{"formula": "alpha-Cs3Sb2Cl9", "sg": "P321", "lab value": "volume 33.68 Å³/atom (diffraction)", "xc": "LDA", "volume [Å³ per atom]": 29.6}
{"formula": "rhodochrosite (manganous carbonate)", "lab value": "bulk modulus 114 GPa (rhodochrosite, 300 K)", "xc": "r²SCAN+D3", "remark": "D3 may have made this false", "bulk modulus [GPa]": 114}
{"formula": "rutile manganous fluoride", "sg": "P4₂/mnm, No. 136", "lab value": "refractive index 1.476 (rutile, single crystal), size of the birefringence 0.029 (at 632 nm)", "xc": "GGA-PBEsol", "remark": "of the electrons alone, at long wavelengths", "refractive index": 1.74, "birefringence": 0.0185}
{"formula": "caesium tetrachlorocuprate", "sg": "Pnma, No. 62", "lab value": "a = 9.769, b = 7.607, c = 12.381 Å (diffraction, on the paper's own axes)", "xc": "revPBE+D3", "lattice constant a [Å]": 9.944, "lattice constant b [Å]": 7.693, "lattice constant c [Å]": 12.450}
{"formula": "ilmenite magnesium titanium trioxide", "xc": "HSEsol", "remark": "the highest polar mode's", "TO phonon at Γ [cm⁻¹]": 736}
{"formula": "Rb(H₂SeO₃)(HSeO₃)", "sg": "P2₁2₁2₁, No. 19", "lab value": "a = 5.919, b = 6.252, c = 17.951 Å (diffraction, on the paper's own axes)", "xc": "vdW-DF2", "lattice constant a [Å]": 6.037, "lattice constant b [Å]": 6.475, "lattice constant c [Å]": 18.132}
{"formula": "pyrite-type SiAs2", "sg": "Pa-3", "lab value": "a = 6.023 Å (diffraction)", "xc": "LAK", "lattice constant a [Å]": 6.113}
{"formula": "antifluorite diberyllium carbide", "lab value": "formation enthalpy -28 kcal/mol (cubic)", "xc": "r²SCAN", "formation energy [eV per atom]": -0.27}